Within PBE+D3, potassium gadolinium fluoride (K<sub>3</sub>GdF<sub>6</sub>) in P2<sub>1</sub>/c, monoclinic is found to have a volume of 19.2 Å^3/atom.
In the lab, CeO2 (Fm-3m) shows a formation enthalpy of -260.2 kcal/mol (fluorite, 298 K). Within vdW-DF3-opt2, ceria (CeO<sub>2</sub>) in Fm-3m, cubic is found to have an E<sub>f</sub> of -3.64 eV/atom.
As measured, Sc (P63/mmc) has a C33 of 107 GPa (single crystal), a C44 of 27.7 GPa (295 K, measured values compiled by Hearmon) and a C66 of 29.8 GPa (hcp, 300 K). alpha-Sc was studied in rVV10, where its elastic stiffness coefficient c<sub>33</sub> equals 105 GPa, its elastic stiffness coefficient c<sub>44</sub> equals 30.7 GPa and its elastic stiffness coefficient c<sub>66</sub> equals 32.2 GPa.
Measurements on Co2MnSi (Fm-3m) find a = 5.62 Å (diffraction). Within MS2, Heusler Co<sub>2</sub>MnSi in Fm-3m, cubic is found to have an a of 5.580 Å.
Experiment gives CdF2 (Fm-3m) a formation enthalpy of -700.4 kJ/mol (C1 (fluorite), 298.15 K). Within DFT-r2SCAN, fluorite CdF<sub>2</sub> in Fm-3m, cubic is found to have an E<sub>f</sub> of -2.49 eV/atom.
Within revTPSS, dysprosium copper germanide (DyCuGe) in P6<sub>3</sub>mc, hexagonal is found to have an E<sub>f</sub> of -0.75 eV/atom.
tetragonal BaC<sub>2</sub> in I4/mmm, tetragonal was studied in B3LYP, where its calculated E<sub>g</sub> equals 3.45 eV.
In experiments on MgSiO3 (R-3), the shear modulus is 132 GPa (ilmenite structure, 298 K, isotropic average), the Poisson's ratio is 0.24 (akimotoite), the C11 is 472 GPa (ilmenite, single crystal), the C12 is 168 GPa (ilmenite, single crystal) and the C13 is 78 GPa (single crystal, Brillouin spectroscopy at room conditions). In experiments on MgSiO3 (phase not stated), the Young's modulus is 90 GPa (ceramic). Within RPBE, ilmenite-type MgSiO<sub>3</sub> is found to have a polycrystalline shear modulus G of 110 GPa, a polycrystalline elastic modulus E of 273 GPa, an isotropic Poisson's ratio of 0.242, an elastic stiffness coefficient c<sub>11</sub> of 397 GPa, an elastic stiffness coefficient c<sub>12</sub> of 132 GPa and an elastic stiffness coefficient c<sub>13</sub> of 59.3 GPa.